Computed values

## BeZnSiGeAs4 [C2], ordered I-4 structure
evGW0@r²SCAN results
calculated band gap: 1.40 eV

## fluorosilane (SiH3F) [P21/c]
HSE12s results
calculated smallest direct gap: 7.785 eV

## Mg6TiO8 [Fm-3m], -1% [001] uniaxial strain
DFT-PBEsol results
lowest optical phonon at the zone centre (negative if imaginary): 188.9 cm⁻¹

## Ag6PO5Br [F-43m]
DFT-PBEsol results
lowest optical phonon at the zone centre (negative if imaginary): -52.81 cm⁻¹

## VFe2C [Pna21]
DFT-r2SCAN results
remark: doubtful
magnetic moment: 0.86 μB/atom

## Hf4Fe3Ir [P4/mmm]
DFT-PBEsol results
magnetic moment: 0.10 μB/atom

## copper molybdate (CuMoO4) [Cmcm], +0.8% [100] uniaxial strain
DFT-PBEsol results
magnetic moment: 0.17 μB/atom

## Sr3Ca3HfO8 [C2/m]
CHGNet 0.3.0 (machine-learned potential) results
volume: 16.4 Å³/atom

## CoAuCu4Sn6 [P-3m1]
DFT-HSE06 results
remark: doubtful: it includes the strain energy of another functional's geometry
formation energy: 0.01 eV/atom

## BaCuCrF6 [C2]
DFT-PBEsol results
remark: doubtful
electron effective mass: 4.08 m_e

## MgCdSTe [Amm2]
DFT (LDA) results
density of states within about 0.2 eV of the Fermi level: 0.160 states/eV per atom
mean Fermi velocity: 5.198 10⁵ m/s

## Hf2FeCu3Al2 [P3m1]
PET-OMat-S (machine-learned potential) results
shear modulus (Hill average): 59.97 GPa
Young's modulus (Hill average): 156.3 GPa
elastic constant C11: 215.4 GPa
elastic constant C12: 98.27 GPa
elastic constant C13: 85.43 GPa
elastic constant C33: 223.0 GPa

## Zr3S2Se2Te2 [P-3m1], -2% biaxial strain in the (0001) plane
r²SCAN+D3(BJ) results
volume: 25.5 Å³/atom

## WMo2S2Se2Te2 [P3m1], (0001)-plane biaxial strain: -1%
rVV10 results
energy relative to the unstrained cell: 2.947 meV/atom
mean in-plane stress, positive in tension: -1.996 GPa

## WMoRuCo5 [C2]
DFT-PBEsol results
formation energy: -0.09 eV/atom

## Fe3CoMn2 [C2/m]
SevenNet-0 (machine-learned potential) results
formation energy: -0.01 eV/atom

## InSbTe2 [C2/m]
DFT-r2SCAN results
shortest distance from Te to its first shell of neighbours: 2.847 Å
longest distance from Te to its first shell of neighbours: 3.629 Å

## Ga4BPAs4 [Imm2]
DFT-HSE06 results
lattice constant a: 3.821 Å
lattice constant b: 3.836 Å
lattice constant c: 27.71 Å
density: 5.073 g/cm³
mean distance to the nearest neighbour: 2.342 Å
shortest distance from Ga to its first shell of neighbours: 2.364 Å

## ZrTa3Si2 [Fmm2]
SCAN results
calculated band gap: 0.00 eV

## Zr2C3 [Cmcm]
DFT-PBEsol results
volume: 11.3 Å³/atom

## KDyO2 [R-3m]
DFT-r2SCAN results
volume: 16.1 Å³/atom

## C13H16Ru [P-1], pressurized to 4 GPa
rev-vdW-DF2 results
volume: 7.1 Å³/atom
experiment: C13H16Ru (P-1) at ambient pressure: volume = 8.54 Å³/atom (100 K, diffraction)

## Lu2Ge2O7 [P43212]
MACE-MPA-0 (machine-learned potential) results
shear modulus (Hill average): 64.23 GPa
Young's modulus (Hill average): 167.9 GPa
elastic constant C11: 260.8 GPa
elastic constant C12: 85.81 GPa
elastic constant C13: 86.05 GPa
elastic constant C33: 264.8 GPa

## GaAlSe3 [Cmc21]
B1WC results
calculated band gap: 2.66 eV